Computed values

Calculations on rock-salt PbSe [Fm-3m] (at 4 GPa) with r2SCAN meta-GGA yield a theoretical smallest direct gap of 0.435 eV. Measurements on PbSe (rocksalt, Fm-3m) at ambient pressure find a smallest direct gap of 0.29 eV (300 K, direct).
With GGA-PBE, we obtain for hexagonal ordered W0.5Mo0.5Se2 [P-6m2] a theoretical smallest direct gap of 1.314 eV. Experimentally, W0.5Mo0.5Se2 (alloy, P63/mmc) has a smallest direct gap of 1.56 eV (optical absorption at room temperature).
With HSE06@PBE, we obtain for wurtzite GaAs [P63mc] a theoretical smallest direct gap of 1.262 eV. Experiment gives GaAs (zincblende, F-43m) a band gap of 1.43 eV.
Calculations on spinel Sn3N4 [Fd-3m] (pressure: 6 GPa) with GGA-PBE yield a theoretical smallest direct gap of 0.818 eV. Experiment gives Sn3N4 (γ, spinel, Fd-3m) at ambient pressure a band gap of 1.55 eV.